DFT results

According to PBE+D3, Al3P2As (P3m1) (+1.12% shear strain between [11-20] and [1-100]) has a calculated smallest direct gap of 2.364 eV.

At the DFT (PBEsol) level, HfGeO₄ (P-42₁m) shows a total (electronic + ionic) dielectric constant of 24.2.

At the DFT (PBEsol) level, YAl₂N₃ (Immm) shows a ρ_calc of 4.858 g/cm3, a mean NN distance of 2.067 Å, a lattice parameter a of 3.025 Å, a lattice constant b of 4.570 Å, a cell length c of 9.145 Å and an avg. NN distance at the Al site (6 neighbors) of 2.148 Å.

According to SevenNet-l3i5+D3(BJ) (machine-learned potential), ZnWO4 (P2/c) (-1% uniaxial strain along [010]) has an energy difference ΔE with respect to the unstrained lattice of 0.479 meV atom⁻¹ and a stress along the uniaxial loading direction (positive for tension) of -1.361 GPa.

According to TPSS, HfZrGe₂O₈ (P2) has a conduction-band effective mass of 0.46 m0.

At the DFT (PBEsol) level, YNbO₄ (P-4m2) shows a volume per atom of 11.3 Å³/atom. When YNbO4 (C2/c) is measured, the volume is 12.36 Å³/atom (diffraction).

According to DFT (LDA), TiMo₃N₄ (P-3m1) has a lattice parameter a of 2.811 Å, a cell length c of 11.10 Å, a ρ_calc of 8.568 g/cm3, a mean NN distance of 2.123 Å, a shortest bond length from Ti to its first coordination sphere of 2.143 Å and a distance from titanium to the furthest atom in its first coordination sphere of 2.143 Å.

According to DFT (PBEsol), wurtzite GaN (P6₃mc) (+3% shear, axes [1-100] and [0001]) has an energy difference ΔE with respect to the unstrained lattice of 2.937 meV atom⁻¹ and a τ_shear of 2.762 GPa.

According to DFT (r2SCAN), Sc₂AlN₃ (I4/mmm) (+3% axial strain in the [110] direction) has a lowest zone-center optical phonon frequency (negative if imaginary) of -191.0 cm⁻¹.

According to LDA (VWN), ZrNb2N3 (Immm) (+2.4% biaxial strain in the (100) plane) has a calculated energy band gap of 0.00 eV.

According to DFT (PBE), Mn₂PdZn (P4/mmm) has a lattice parameter a of 3.164 Å, a cell length c of 5.825 Å, a ρ_calc of 8.021 g/cm3, a mean NN distance of 2.663 Å, a shortest bond length from Mn to its first coordination sphere of 2.657 Å and a distance from manganese to the furthest atom in its first coordination sphere of 3.164 Å.

At the SevenNet-l3i5 (machine-learned potential) level, BaSrCuO₃ (Imm2) shows a bulk modulus B of 88 GPa.

At the PET-OMat-S (machine-learned potential) level, Ti2TaNbCo8 (P3m1) shows a formation enthalpy of -0.25 eV atom⁻¹.

According to MS2, InAlP₂ (P-4m2) (-0.5% axial strain in the [110] direction) has a volume per atom of 22.8 Å³/atom.

At the PET-OMat-S (machine-learned potential) level, a sheet of WSeTe (-0.5% biaxial strain in its plane) shows an energy difference ΔE with respect to the unstrained lattice of 0.660 meV atom⁻¹ and an avg. in-plane σ2D (tension > 0) of -0.622 N/m.

According to DFT (PBE), RuNiPt₂ (P4/mmm) has a net spin moment of 0.15 μB/atom.